Simulation summary

When paraelectric antimony sulfoiodide is calculated with r2SCAN, corrected for spin-orbit coupling, the formation energy is -0.35 eV/atom. Experiment gives SbSI (phase not stated) a formation enthalpy of -25.4 kcal/mol (vapour pressure measurement).

When vacancy-ordered double perovskite cesium tellurium iodide is calculated with HSE06, the formation energy is -0.90 eV/atom.

When NaCl-type lanthanum antimonide is calculated with rVV10, the formation energy is -1.25 eV/atom. In the lab, it shows a formation enthalpy of -70.8 kcal/mol (NaCl type).

We ran RPBE on K3YF6 (P21/c) and found that its formation energy is -3.27 eV/atom.

We ran LAK on AuTeI (P2₁/c) and found that its formation energy is -0.18 eV/atom.

We ran GGA-PBEsol on LiOH (P4/nmm) and found that its formation energy is -1.59 eV/atom. Experimentally, it has a formation enthalpy of -487.23 kJ/mol (298 K).

When KInSe₂ (C2/c) is calculated with AM05, the formation energy is -0.89 eV/atom.

When PrRu4P12 (Im-3) is calculated with revPBE, the formation energy is -0.64 eV/atom.

We ran rVV10 on rock-salt MnO (Fm-3m) and found that its formation energy is -1.39 eV/atom. As measured, it has a formation enthalpy of -384.9 kJ/mol (298 K, nonstoichiometric compound).

When zincblende copper(I) chloride is calculated with r2SCAN+rVV10, the formation energy is -0.58 eV/atom. Measurements on it find a formation enthalpy of -137.2 kJ/mol, or -0.711 eV/atom (nantokite, 298 K).

We ran optB86b-vdW on NdB₆ (neodymium hexaboride) (Pm3̄m) and found that its formation energy is -0.49 eV/atom. As measured, it has a formation enthalpy of -327 kJ/mol (at 298 K).

When Li₂O (lithium oxide) (Fm3̄m) is calculated with vdW-DF2, the formation energy is -2.19 eV/atom. As measured, it has a formation enthalpy of -142.4 kcal/mol (fluorite type, 298 K).

When B2 cesium chloride is calculated with GGA-PBE, the formation energy is -1.96 eV/atom. In experiments on CsCl (Pm-3m), the formation enthalpy is -438 kJ/mol (298 K).

We ran BEEF-vdW on monoclinic samaria and found that its formation energy is -3.44 eV/atom. In the lab, Sm2O3 (C2/m) shows a formation enthalpy of -1823.6 kJ/mol (monoclinic, 298 K).

When B2 NiGa is calculated with LDA, the formation energy is -0.43 eV/atom. As measured, it has a formation enthalpy of -0.465 eV per atom (give or take 0.02, by high-temperature direct synthesis calorimetry).

We ran GGA-PBEsol on inverse spinel nickel ferrite (Imma) and found that its formation energy is -1.17 eV/atom. In the lab, NiFe2O4 (trevorite, Fd-3m) shows a formation enthalpy of -258.1 kcal/mol.

We ran revPBE+D3 on CuP2 (P21/c) and found that its formation energy is -0.12 eV/atom. When it is measured, the formation enthalpy is -29 kcal/mol (298 K).

When KSb₅S₈ (Pc) is calculated with r2SCAN, corrected for spin-orbit coupling, the formation energy is -0.47 eV/atom.

When PrH2 (Fm-3m) is calculated with HSEsol, the formation energy is -0.76 eV/atom. Experimentally, PrH2 (Fm-3m) has a formation enthalpy of -200 kJ/mol (single crystal, 298 K).

We ran r2SCAN0 on Zn₃P₂S₈ (P4̄n2) and found that its formation energy is -0.65 eV/atom.

We ran GGA-PBE on Ba6BiB3S12 (P21/c) and found that its formation energy is -1.43 eV/atom.

When layered monoclinic germanium disulfide is calculated with RPBE (remark: it relaxed far from the starting structure), the formation energy is -0.34 eV/atom. Experimentally, it has a formation enthalpy of -125 kJ/mol (at 298 K, by fluorine bomb calorimetry).

When tetragonal lanthanum dicarbide (I4/mmm) is calculated with vdW-DF3-opt2, the formation energy is -0.24 eV/atom. As measured, it has a formation enthalpy of -17 kcal/mol (298 K).

We ran vdW-DF3-opt2 on CsBa₂SnS₄Cl (P2₁/c) and found that its formation energy is -1.70 eV/atom.